Computed values

Task: estimate the GAM result for TiIr2Ga in Fm-3m.
Answer: atomic volume 15 Å3/atom

Task: estimate the PET-OMAD-S (machine-learned potential) result for B3Sb2As in P3m1.
Answer: atomic volume 16 Å3/atom

Task: estimate the MACE-MPA-0 (machine-learned potential) result for AgIn6Sb (silver indium antimonide) in P4/mmm (remark: doubtful: it relaxed to a cell whose proportions differ from the given one's by over 8%).
Answer: atomic volume 26 Å3/atom

Q: What does B1WC give for Sc8Sn4TeSe3 in R-3m?
A: The atomic volume is 23 Å3/atom.

Q: What does PBEsol+D3 give for CsSnBr3 in P4/mbm?
A: The atomic volume is 37 Å3/atom.

Q: What does SCAN give for rocksalt HfC?
A: The atomic volume is 12 Å3/atom.

Task: estimate the r²SCAN result for the Nb-Ru-Ir compound Nb2Ru5Ir in Pmmm.
Answer: atomic volume 15 Å3/atom

Task: estimate the GGA-PBEsol result for hcp Ru in P63/mmc (-0.75% uniaxial strain along [11-20]).
Answer: atomic volume 13 Å3/atom
Experimentally, unstrained Ru (P63/mmc) has a volume of 13.55 Å³/atom (diffraction).